When WN2 (tungsten dinitride) (space group Fd-3m, no. 227) is calculated with PET-MAD-S 1.6 (machine-learned potential), the volume is 25.8 Å³/atom. Experiment gives WN2 (R-3m) a volume of 13.18 Å³/atom (diffraction). We ran PET-MAD-S 1.6 (machine-learned potential) on Ag2ZnSnS4 (space group I-4) and found that its volume is 23.0 Å³/atom. We ran r2SCAN meta-GGA on GeC5Si2 (space group Cm) and found that its volume is 9.5 Å³/atom. We ran r2SCAN meta-GGA on rock-salt yttrium monoarsenide and found that its volume is 24.7 Å³/atom. Measurements on YAs (Fm-3m) find a volume of 24.21 Å³/atom (diffraction).